Calculated properties

* BaPdPtSn2 [P4/nmm]: r2SCAN principal EFG component Vzz at the Pt site -2.18 ×10²¹ V/m², electric field gradient asymmetry η at the platinum nucleus 0.00
* hexagonal SrInAsO [P6₃mc, No. 186]: r²SCAN+SOC intrinsic carrier concentration at 600 K 4.1e+13 cm⁻³
* hexagonal lanthanum fluoroselenide [P6₃/mmc, No. 194]: GW (G0W0 from r²SCAN) calculated energy band gap 3.18 eV [observed: band gap = 2.81 eV (powder, diffuse reflectance)]
* monoclinic Ca₈Bi₃Sb₃ [C2, No. 5]: r²SCAN+rVV10 rms displacement of Sb along the a axis at 298 K 0.107 Å, RMS atomic displacement (Sb, b axis, 298 K) 0.108 Å, r.m.s. amplitude of thermal vibration of Sb along the c-axis at T = 298 K 0.105 Å
* chalcopyrite copper aluminium disulphide, r2SCAN-optimized structure: G0W0 from PBE calculated energy band gap 3.23 eV [observed: band gap = 3.49 eV (chalcopyrite, direct)]
* monoclinic BaCa₅Te₆ [C2/m, No. 12]: r²SCAN+rVV10 and r²SCAN h⁺ polaron eff. mass 0.74 m_0
* orthorhombic magnesium ditantalate [Pbcn, No. 60]: r2SCAN electron polaron stabilization energy 360 meV
* Sc2AuZn [Pmmn]: r2SCAN principal EFG component Vzz at the Au site 10.1 ×10²¹ V/m², electric field gradient asymmetry η at the gold nucleus 0.46